DFT results

## Mg2ScCu in I4/mmm
r²SCAN+SOC results
E_f: -0.14 eV atom⁻¹

## OsOCl2 in Immm
SevenNet-0 (machine-learned potential) results
remark: doubtful: it includes the strain energy of another functional's geometry
E_f: -0.74 eV atom⁻¹

## Ag4SnSb in P4/mmm
PET-OMat-S (machine-learned potential) results
E_f: 0.04 eV atom⁻¹

## Pd3Ag2AuO6 in P2/m
GGA-PBEsol results
E_f: -0.31 eV atom⁻¹

## Zn5SSe2Te2 in I4mm
vdW-DF-C09 results
E_f: -0.34 eV atom⁻¹

## YSc5WO12 in P1
r2SCAN meta-GGA results
E_f: -3.58 eV atom⁻¹

## RbFeSe2 in I-4m2
SevenNet-0 (machine-learned potential) results
remark: not the ground state
E_f: -0.56 eV atom⁻¹

## KGaSnS4 in I-4
r2SCAN meta-GGA results
E_f: -0.90 eV atom⁻¹

## CaMgS2 in P4/mmm
RPA@r²SCAN results
remark: doubtful: it includes the strain energy of another functional's geometry
E_f: -2.09 eV atom⁻¹

## HfNbTi2C4 in Cmmm
PET-MAD-S 1.6 (machine-learned potential) results
E_f: -0.99 eV atom⁻¹

## Zr2B in R3m
SCAN results
remark: doubtful: it includes the strain energy of another functional's geometry
E_f: -0.49 eV atom⁻¹

## Nb2Ti2CN2 in Imm2
PET-MAD-S 1.6 (machine-learned potential) results
E_f: -1.29 eV atom⁻¹

## WTiMo2Te8 in Pmm2
r²SCAN-L results
remark: doubtful: it includes the strain energy of another functional's geometry
E_f: -0.31 eV atom⁻¹

## HfRh2Co in P4/mmm
SCAN results
remark: doubtful: it includes the strain energy of another functional's geometry
E_f: -0.71 eV atom⁻¹

## WNi3In2 in P4/mmm
r2SCAN meta-GGA results
E_f: 0.03 eV atom⁻¹

## LaAlSi in I4_1md
PET-OMAD-S (machine-learned potential) results
E_f: -0.57 eV atom⁻¹

## NbAgIn2 in P4/mmm
HSE06 hybrid DFT results
E_f: -0.02 eV atom⁻¹

## In3Al2GaP6 in C2/m
MS-B86bl results
E_f: -0.06 eV atom⁻¹

## Ba2Rh2Ga in R-3m
r2SCAN meta-GGA results
E_f: -0.48 eV atom⁻¹

## Rh2PdAuNi4Ge4 in I4mm
r2SCAN meta-GGA results
E_f: -0.34 eV atom⁻¹

## TiNbAl in P6_3/mmc
RPA@r²SCAN results
E_f: -0.34 eV atom⁻¹

## AlSb3Nb4O16 in P1
HSE06 hybrid DFT results
remark: doubtful: the cell isn't fully relaxed
E_f: -2.27 eV atom⁻¹

## AgH3N3C3O3Cl in R3m
GGA-PBEsol results
E_f: -0.66 eV atom⁻¹

## iron platinum in P4/nmm
HSE06 hybrid DFT results
remark: doubtful: it relaxed to a cell whose proportions differ from the given one's by over 8%
E_f: -0.38 eV atom⁻¹
measured: FePt (P4/mmm): formation enthalpy = -45.9 kJ/mol (give or take 0.02)

## SrRuP in P4/nmm
SCAN results
remark: doubtful: it includes the strain energy of another functional's geometry
E_f: -0.91 eV atom⁻¹

## Ga2Al2AsSb3 in P3m1
PET-OMat-S (machine-learned potential) results
E_f: -0.16 eV atom⁻¹

## Nb4GeSiN2 in P-6m2
WC results
remark: doubtful: it includes the strain energy of another functional's geometry
E_f: -0.83 eV atom⁻¹

## ordered ZrTe0.5S0.5 in Pmc2_1
optB86b-vdW results
E_f: -1.20 eV atom⁻¹

## NbTi3 in I4/mmm
GGA-PBEsol results
E_f: 0.08 eV atom⁻¹

## AgCuHgPbSe4 in I-4
r2SCAN meta-GGA results
E_f: -0.25 eV atom⁻¹

## Cd3Ir2Ag in P4/mmm
GGA-PBEsol results
E_f: 0.19 eV atom⁻¹

## ZrVO4 in Pc
GGA-PBEsol results
E_f: -2.92 eV atom⁻¹